DFT (r2SCAN) gives Sr4NiGe3Te4O24 (P312) a G-modulus of 56 GPa and an elastic modulus of 144 GPa.
As measured, MgB2 (P6/mmm) has a shear modulus of 115.6 GPa (polycrystal, 295 K, resonant ultrasound spectroscopy) and a Young's modulus of 273.5 GPa (ceramic, resonant ultrasound spectroscopy). DFT (PBEsol) predicts that AlB2-type MgB2 (P6/mmm) has a G-modulus of 123 GPa and an elastic modulus of 290 GPa.
r2SCAN+rVV10 gives CdCm2Se4 (Fd-3m) a G-modulus of 17 GPa and an elastic modulus of 46 GPa.
DFT (PBEsol) gives Ti4CuAu3 (Pmm2) a G-modulus of 59 GPa and an elastic modulus of 157 GPa.
r2SCAN+U gives Li3FeAl2O6 (I-42d) a G-modulus of 51 GPa and an elastic modulus of 131 GPa.
DFT (PBEsol) gives Zr4PbB2N2 (P-6m2) a G-modulus of 110 GPa and an elastic modulus of 275 GPa.
DFT (r2SCAN) gives Rb3Ti8O17 (Cm) a G-modulus of 55 GPa and an elastic modulus of 142 GPa.
DFT (r2SCAN) predicts that PtTa2O7 (C2/c) has a G-modulus of 87 GPa and an elastic modulus of 221 GPa.
DFT (r2SCAN) gives Ca4MgPt3 (I4/mcm) a G-modulus of 14.8 GPa and an elastic modulus of 41.3 GPa.
r2SCAN+rVV10 predicts that BaHgTe2 (Pa-3) has a G-modulus of 8 GPa and an elastic modulus of 22 GPa.
DFT (r2SCAN) gives Hf2TiO6 (Pbcn) a G-modulus of 74 GPa and an elastic modulus of 194 GPa.
DFT (r2SCAN) gives ReB6O12 (P-1) a G-modulus of 24 GPa and an elastic modulus of 62 GPa.
DFT (r2SCAN) gives NiPbBi2 (Pnma) a G-modulus of 9 GPa and an elastic modulus of 24 GPa.
DFT (r2SCAN) gives KVO3·H2O (Pna21) a G-modulus of 16 GPa and an elastic modulus of 40 GPa.
DFT (r2SCAN) gives RbZr10O4N8 (P2/m) a G-modulus of 76 GPa and an elastic modulus of 192 GPa.
DFT (r2SCAN) predicts that Ta2Fe3Co4Pd9 (P4/mmm) has a G-modulus of 78 GPa and an elastic modulus of 206 GPa.